## magnesiochromite (Cr2MgO4)
r2SCAN+D3 results
volume per atom: 10 Å^3/atom
observed: volume 10.32 Å³/atom (293 K, diffraction)

## tetragonal BiOBr (space group P4/nmm, No. 129)
vdW-DF-cx results
formation energy: -1.2 eV/atom
observed: formation enthalpy -297 kJ/mol

## PbO (space group P4/nmm, No. 129)
HSE06+D3 results
volume per atom: 19 Å^3/atom
observed: volume 19.83 Å³/atom (295 K, diffraction)

## V6O13 (space group C2/m, No. 12)
HSE06+D3 results
lattice constant a: 11.829 angstrom
unit cell dimension b: 3.624 angstrom
cell length c: 10.077 angstrom
crystallographic angle β: 100.87 deg
observed: a = 11.922, b = 3.68, c = 10.138 Å (on the paper's own axes)

## YbTe (space group Fm-3m, No. 225)
r2SCAN results
formation energy: -1.8 eV/atom

## zircon VErO4
B3LYP results
volume per atom: 13 Å^3/atom
observed: volume 13.17 Å³/atom (diffraction)

## Na2Te (space group Fm-3m), on the r2SCAN+rVV10 structure
DD-r2SCANH with spin-orbit coupling results
calculated minimum direct band gap: 3.66 eV

## cubic CdTe
PBEsol results
static dielectric constant κ: 12
observed: static permittivity 10.2 (zincblende, 300 K)